| Crystal | Symmetry | lab value | Method | Remark | Formation energy [eV per atom] |
|---|---|---|---|---|---|
| MgRh2NiC | P4/mmm | - | MACE-MPA-0 (machine-learned potential) | - | -0.26 |
| CuInSn | Ima2, #46 | - | DFT (PBEsol) | - | -0.02 |
| Pt₃SSe₅ | R3, #146 | - | rVV10 | - | -0.37 |
| As₂Cs₄Zn | R3̄m, #166 | - | HSE06 hybrid DFT | - | -0.50 |
| HfTaNb2C4 | Cmmm | - | r2SCAN+SOC | - | -0.83 |
| BaSnZn | P6₃/mmc, #194 | - | PET-OMAD-S (machine-learned potential) | - | -0.53 |
| PbSr₄Te₅ | I4/m, #87 | - | rev-vdW-DF2 | doubtful: it includes the strain energy of another functional's geometry | -1.50 |
| BeCd4S2Te3 | R3m | - | DFT (PBEsol) | - | -0.44 |
| C₆NbTi₅ | P3̄m1, #164 | - | PET-OMAD-S (machine-learned potential) | - | -0.89 |
| IrMo₂ | I4/mmm, #139 | - | DFT-LDA | - | -0.12 |
| AuCl₃CsK₃ | Pm3̄m, #221 | - | BEEF-vdW | - | -1.67 |
| SnTi₂Zn₂ | Cmmm, #65 | - | PET-OMat-S (machine-learned potential) | - | -0.21 |
| AuMg₄ | I4/mmm, #139 | - | r2SCAN meta-GGA | - | -0.25 |
| Lu₃MgN | Pm3̄m, #221 | - | OFR2 | - | -0.81 |
| CoNiZn2 | P4/mmm | - | RPA@PBEsol | doubtful: it includes the strain energy of another functional's geometry | -0.11 |
| Al₄AsGa₂Sb₅ | R3, #146 | - | r2SCAN meta-GGA | - | -0.30 |
| AgAsSe₄Zn | I4̄, #82 | - | r2SCAN meta-GGA | - | -0.28 |
| NbCdCl4 | C2/m | - | DFT-LDA | - | -1.31 |
| Cu₃Mg₂Nb | P4/mmm, #123 | - | HSE06 hybrid DFT | - | 0.01 |
| Hf₃P₄Ta | P3m1, #156 | - | SevenNet-l3i5 (machine-learned potential) | - | -1.19 |
| CaLa2SiN | P4/mmm | - | HSE06 hybrid DFT | - | -0.86 |
| B2 IrTi | - | - | AM05 | - | -0.74 |
| CN₆Si₂Y₂ | Immm, #71 | - | r2SCAN meta-GGA | - | -0.91 |
| AgSbS2 | Pnma | AgSbS2 (phase not stated): formation enthalpy -103 kJ/mol (298 K, EMF) | HSE06+D3(BJ) | - | -0.32 |
| B₂MoRe | Amm2, #38 | - | PET-OMat-S (machine-learned potential) | - | -0.30 |
| BaMgOPo | P6₃mc, #186 | - | r2SCAN+rVV10 | - | -2.02 |
| Fe₄MnSc | F4̄3m, #216 | - | HSE06 hybrid DFT | - | 0.00 |
| Cu₄Ge₃SiZr₂ | Amm2, #38 | - | MACE-MPA-0 (machine-learned potential) | - | -0.36 |
| Ag₃Bi | Pmmn, #59 | - | optB88-vdW | doubtful: it includes the strain energy of another functional's geometry | 0.10 |
| Cu₃S₄Sb | P4̄3m, #215 | Cu3S4Sb (I-42m): formation enthalpy -248 kJ/mol (powder, 298 K, EMF) | DFT (PBEsol) | - | -0.27 |
| Mg₃Se₄Sn | Cmmm, #65 | - | optB88-vdW | - | -1.14 |
| YLuAl6 | P-6m2 | - | r2SCAN meta-GGA | - | -0.45 |